Calculated properties

DFT (PBEsol) predicts that Sr2AlAsO6 (Fm-3m) has an average volume per atom of 10.8 Å3/atom.
PET-OMat-S (machine-learned potential) gives Zr2CN (Pmma) a formation energy of -1.28 eV atom⁻¹.
r2SCAN meta-GGA predicts that NaIO3 (P63) has a density of 3.957 g/cc, an average nearest-neighbour interatomic distance of 1.912 Å, a lattice constant a of 5.800 Å, a unit-cell parameter c of 5.700 Å and a mean bond length between the Na site and its 6 nearest neighbours of 2.348 Å. In experiments on NaIO3 (orthorhombic, Pnma), the density is 4.277 g/cm³.
r2SCAN meta-GGA gives Ga2PN (P4/mmm) an electronic density of states near the Fermi level (within about 0.2 eV) of 0.397 states/eV per atom and a mean Fermi velocity ⟨vF⟩ of 5.365 10⁵ m/s.
OFR2 gives YPd5Sn (P4/mmm) an average volume per atom of 17.7 Å3/atom.
SevenNet-l3i5 (machine-learned potential) predicts that SrYZn2Ga2 (P-3m1) has a G_Hill of 21.54 GPa, a Young's modulus (Voigt–Reuss–Hill average) of 56.39 GPa, an elastic tensor component C11 of 101.2 GPa, an elastic tensor component C12 of 42.36 GPa, an elastic tensor component C13 of 35.53 GPa and an elastic tensor component C33 of 49.00 GPa.
DFT-LDA predicts that V3Mo3Au2 (R32) has a spin polarization around the Fermi energy of -1.56 % and a maximum local spin moment of 0.445 Bohr magnetons.
DFT (PBEsol) predicts that ordered InP0.4As0.4Sb0.2 (Cm) (under uniaxial strain of -0.8% in the [100] direction) (remark: without LO-TO splitting) has a highest phonon wavenumber at q = 0 (without LO–TO splitting) of 310 cm-1.
DFT-LDA gives L12 Ti3Al an average volume per atom of 15.5 Å3/atom. When Ti3Al (P63/mmc) is measured, the volume is 16.72 Å³/atom (300 K, diffraction).
r2SCAN meta-GGA predicts that YNiSb (F-43m) has a formation energy of -1.00 eV atom⁻¹.
DFT-LDA gives ordered Cd0.25Zn0.75Se0.25Te0.75 (Amm2) a reciprocal of the direction-averaged inverse hole effective mass of 0.175 m_0.
r2SCAN meta-GGA gives Ti2Ru (I4/mmm) an e-ph resistivity at 300 K (I ∥ ab) of 18.01 micro-ohm cm, a 300 K lattice-scattering resistivity along c of 52.61 micro-ohm cm, an electron-phonon coupling parameter of 0.451 and a conduction-electron mean free path at 300 K of 4.601 nm.
MGGAC gives Ba2ScRuO6 (R-3m) (on the lattice of Ba2LaRuO6) a maximum local spin moment of 2.164 Bohr magnetons. Experiment gives unstrained Ba2ScRuO6 (Fm-3m) an ordered moment of 2.04 μB (for Ru, 3 K, neutron powder diffraction).
DFT (PBEsol) predicts that RbCdClBr2 (P21/m) (biaxially strained by -0.75% in the (001) plane) has a static k value of 8.2.
PET-OMat-S (machine-learned potential) gives ordered In0.25Al0.75P0.5As0.5 (Amm2) an average volume per atom of 23.5 Å3/atom.
r2SCAN+D4 gives CdS (P42/mnm) (under uniaxial strain of -1.2% in the [110] direction) (remark: without LO-TO splitting) a highest phonon wavenumber at q = 0 (without LO–TO splitting) of 318 cm-1. In the lab, CdS (F-43m) shows a highest zone-centre phonon of 246 cm⁻¹ (film, 4.1 nm, 100 K, in situ resonant Raman).
r2SCAN-L predicts that Y3Ru2Au (P4/mmm) (under uniaxial strain of +3% in the [100] direction, other dimensions fixed) has an electronic density of states near the Fermi level (within about 0.2 eV) of 0.555 states/eV per atom, a strain energy per atom of 9.776 meV/atom and a uniaxial stress (+ tensile, − compressive) of 5.049 GPa.
optPBE-vdW gives PdAlSb (F-43m) a formation energy of -0.40 eV atom⁻¹.
HSE06 hybrid DFT predicts that TiNbMoZn (P4mm) (-1% uniaxial strain along [001]) has an average volume per atom of 15.9 Å3/atom.
BEEF-vdW predicts that Hf2Si (I4/mcm) (biaxially strained by +1.2% in the (001) plane) has an average volume per atom of 19.0 Å3/atom.
DFT (PBEsol) gives tetragonal Fe2B (under an applied pressure of 16 GPa) an electronic density of states near the Fermi level (within about 0.2 eV) of 0.919 states/eV per atom, a spin polarization around the Fermi energy of 7.66 % and a maximum local spin moment of 1.423 Bohr magnetons. Experimentally, Fe2B (tetragonal CuAl2-type, I4/mcm) at ambient pressure has an ordered moment of 1.9 μB (for Fe).
r2SCAN meta-GGA gives Cd2SnSiBi4 (I-4) (remark: without LO-TO splitting) a highest phonon wavenumber at q = 0 (without LO–TO splitting) of 287 cm-1.
r2SCAN meta-GGA gives SrNiCl6 (R-3m) an average volume per atom of 24.4 Å3/atom.
r2SCAN+rVV10 predicts that ordered Hf0.5Zr0.25Ti0.25O2 (Cmm2) (biaxially strained by +2.4% in the (001) plane) has an average volume per atom of 12.4 Å3/atom.